Measurements on unstrained AlP (F-43m) find an electronic permittivity of 7.54 and a refractive index of 2.97 (at the band-gap energy). We ran DFT-PBE on zincblende AlP (#216) (+1.5% biaxial strain in the (001) plane) and found that its lowest zone-center optical phonon frequency (negative if imaginary) is 418.0 cm⁻¹, its average ε∞ is 8.165, its directionally averaged long-wavelength refractive index is 2.857 and its optical anisotropy Δn (ne − no) is -0.028.